[PBEsol] RuW2NbO8 (Cmmm), at 12 GPa: average volume per atom = 11 Å^3/atom
[PBE] LiH (Fm-3m): average volume per atom = 8 Å^3/atom; vs expt.: volume 8.16 Å³/atom (diffraction)
[LDA] PtNi3Sn4 (R3m, No. 160): average volume per atom = 17 Å^3/atom
[LDA] Y2InN3 (P-3m1, No. 164), -2% uniaxial strain parallel to [0001]: average volume per atom = 13 Å^3/atom
[r²SCAN] HfGeSi2O8 (P3m1, No. 156): average volume per atom = 21 Å^3/atom
[PBE] CaCdSn2 (P4/mmm, No. 123), biaxial ε_∥ = +2.4%, (001) plane: average volume per atom = 27 Å^3/atom
[PBEsol] SnSiO4 (P-6m2): average volume per atom = 22 Å^3/atom
[r²SCAN] InBAs2 (R3m): average volume per atom = 21 Å^3/atom
[vdW-DF2] Ni4Ag5Sn3 (P3m1): average volume per atom = 19 Å^3/atom
[PET-MAD-S 1.6 (machine-learned potential)] SiGe (P3m1, No. 156): average volume per atom = 21 Å^3/atom
[PBE] TiNbGe4 (F222): average volume per atom = 16 Å^3/atom
[r²SCAN] Bi (Fm-3m, No. 225): average volume per atom = 31 Å^3/atom; vs expt.: Bi (R-3m): volume 35.07 Å³/atom (78 K, diffraction)